Calculated properties

With GGA-PBEsol, we obtain for WNb<sub>2</sub>TiC<sub>4</sub> (R3m, No. 160) a formation energy of -0.6 eV atom⁻¹.

With GGA-PBEsol, we obtain for GaCo<sub>2</sub>YCa (Imm2, No. 44) a bulk modulus of 89 GPa.

With DFT-LDA, we obtain for Cu<sub>5</sub>NiRh<sub>4</sub> (P3m1, No. 156) a density of states within about 0.2 eV of the Fermi energy of 1.054 states/eV per atom, a spin polarisation of the electronic states near the Fermi level of -11.59 % and a maximum local spin moment of 0.553 μB.

With WC, we obtain for InFeSc<sub>2</sub> (P4/mmm, No. 123) a density of states within about 0.2 eV of the Fermi energy of 0.412 states/eV per atom and a ⟨v<sub>F</sub>⟩ of 4.329 10⁵ m/s.

Calculations on Ca<sub>4</sub>As<sub>2</sub>ClI (R3m, No. 160) (R3m-ordered, unlike-pair fraction 10%) with r²SCAN yield a formation energy of -1.5 eV atom⁻¹.

With HSE, we obtain for AgZnGaSe3 (Cm) a calculated energy gap of 1.1 eV.

Calculations on SnCa<sub>2</sub>Te<sub>3</sub> (P-3m1, No. 164) with MVS yield a conduction-band effective mass of 0.41 m_e.

Calculations on MoNiMn<sub>2</sub>O<sub>6</sub> (R3, No. 146) (pressure: 8 GPa) with HSE (remark: doubtful) yield a maximum local spin moment of 4.373 μB.

With HSE, we obtain for Zr6MoWN12 (Cm) (+1.5% uniaxial strain along [010], other dimensions held) a calculated energy gap of 2.5 eV.

With rVV10, we obtain for krypton (Kr) (Im-3m, No. 229) an atomic volume of 43 Å3/atom.

With PET-OMat-S (machine-learned potential), we obtain for Gd<sub>2</sub>BaTe<sub>3</sub> (C2/m, No. 12) a bulk modulus of 43 GPa.

Calculations on rutile vanadium(IV) oxide (uniaxial strain ∥ [110]: -0.75%) with GGA-PBEsol yield an atomic volume of 10 Å3/atom. In the lab, unstrained VO2 (P42/mnm) shows a volume of 9.77 Å³/atom (diffraction).

With PET-OMAD-S (machine-learned potential), we obtain for GaMo<sub>2</sub>C (R3m, No. 160) a formation energy of -0.2 eV atom⁻¹.

With r²SCAN, we obtain for Sn<sub>2</sub>AgNi<sub>3</sub>Sb (Cm, No. 8) a minimum first-shell distance around Ni of 2.494 Å and a maximum distance from Ni to its first-shell neighbors of 2.787 Å.

Calculations on YFeGa (P4/nmm) (-1% biaxial strain in the (110) plane) with r²SCAN yield an atomic volume of 19 Å3/atom.

Calculations on magnesium hexafluorostannate (MgSnF<sub>6</sub>) (P312, No. 149) with PBE0 yield a calculated direct band gap of 8.354 eV.

With GGA-PBEsol, we obtain for Al<sub>2</sub>In<sub>3</sub>As<sub>2</sub>Sb<sub>3</sub> (R3m, No. 160) a formation energy of -0.1 eV atom⁻¹.

With GGA-PBEsol, we obtain for SnHgMg<sub>2</sub>Se<sub>4</sub> (Pmm2, No. 25) a calculated density of 6.273 g/cm^3, an average nearest-neighbour interatomic distance of 2.755 Å, an a-axis length of 3.992 Å, a unit cell dimension b of 5.589 Å, a c of 8.112 Å and an avg. NN distance at the Hg site (6 neighbors) of 2.906 Å.

Calculations on a two-dimensional structure of Pb<sub>2</sub>SSe with PET-OMat-S (machine-learned potential) (remark: without LO-TO splitting) yield a highest-frequency Γ mode without LO–TO splitting of 236 1/cm.

Calculations on AgRaSF (P4/nmm, No. 129) (uniaxial strain ∥ [001]: -1.5%) with HSEsol yield a calculated energy gap of 2.2 eV.

With GGA-PBEsol, we obtain for Ti<sub>2</sub>Zr<sub>2</sub>Si<sub>3</sub>GeTe<sub>4</sub> (Cc, No. 9) an atomic volume of 20 Å3/atom.

With PBEsol+DMFT, we obtain for FeBe<sub>5</sub> (F-43m, No. 216) (uniaxial strain ∥ [001]: +1.5%) a highest long-lived on-site d-electron moment in the paramagnetic (PM) phase of 0.835 μB, a largest instantaneous d-shell moment m<sub>inst</sub> of 1.768 μB and a quasiparticle mass renormalization of 1.840.

With optB88-vdW, we obtain for Nb4Ti4Ru4Al3Ga (P-43m) a density of states within about 0.4 eV of the Fermi energy of 0.999 states/eV per atom, a spin polarisation of the electronic states near the Fermi level of 33.43 % and a maximum local spin moment of 0.969 μB.

Calculations on Heusler SnCo<sub>2</sub>Nb with HSE yield a calculated energy gap of 0.0 eV.

Calculations on Al<sub>2</sub>InCr (I4/mmm, No. 139) with GGA-PBEsol yield a calculated density of 5.728 g/cm^3, an average nearest-neighbour interatomic distance of 2.767 Å, an a-axis length of 3.913 Å, a c of 8.360 Å and an avg. NN distance at the In site (12 neighbors) of 2.831 Å.

Calculations on W<sub>4</sub>C<sub>3</sub> (R-3m, No. 166) (in the unit cell of V<sub>4</sub>C<sub>3</sub>) with MACE-MPA-0 (machine-learned potential) yield a second-order elastic constant C<sub>44</sub> of 338.6 GPa, a Poisson's ratio (Voigt–Reuss–Hill average) of 0.337, a longitudinal sound velocity v<sub>l</sub> (polycrystalline) of 7.631 km s⁻¹, a polycrystalline shear wave velocity of 3.780 km s⁻¹ and a Debye temperature derived from elastic moduli of 589.9 K.

Calculations on Pd<sub>4</sub>AuSc (F-43m, No. 216) with GGA-PBEsol yield a longitudinal sound velocity v<sub>l</sub> (polycrystalline) of 4.772 km s⁻¹, a polycrystalline shear wave velocity of 2.443 km s⁻¹ and a Debye temperature derived from elastic moduli of 322.0 K.

Calculations on TlAg<sub>2</sub>RbSe<sub>2</sub> (P-3m1, No. 164) (P-3m1-ordered, unlike-pair fraction 62%) with PET-MAD-S 1.6 (machine-learned potential) yield an atomic volume of 28 Å3/atom.

Calculations on Ga<sub>2</sub>Pd<sub>4</sub>Mg<sub>3</sub> (P-3m1, No. 164) with DFT-LDA yield a calculated energy gap of 0.0 eV.

Calculations on Al<sub>2</sub>Ir<sub>2</sub>FeMnHf<sub>2</sub> (P-4m2, No. 115) with DFT-LDA yield a magnetic moment per atom of 0.1 μ_B/atom.

With HSE, we obtain for monoclinic TaBiBa<sub>2</sub>O<sub>6</sub> (uniaxial strain ∥ [010]: -4.5%) a conduction-band effective mass of 0.49 m_e.

Calculations on SC16 gallium monoarsenide (Pa-3, No. 205) with optPBE-vdW yield a G<sub>Hill</sub> of 39.35 GPa, a Young's modulus E in the Hill approximation of 95.33 GPa, a second-order elastic constant C<sub>11</sub> of 105.8 GPa, a second-order elastic constant C<sub>12</sub> of 29.67 GPa, a second-order elastic constant C<sub>44</sub> of 40.21 GPa and a Poisson's ratio (Voigt–Reuss–Hill average) of 0.211. In the lab, GaAs (F-43m) shows a shear modulus of 46.6 GPa and a Poisson's ratio of 0.244 (isotropic average of measured elastic constants). In the lab, GaAs (zincblende, F-43m) shows a Young's modulus of 120 GPa.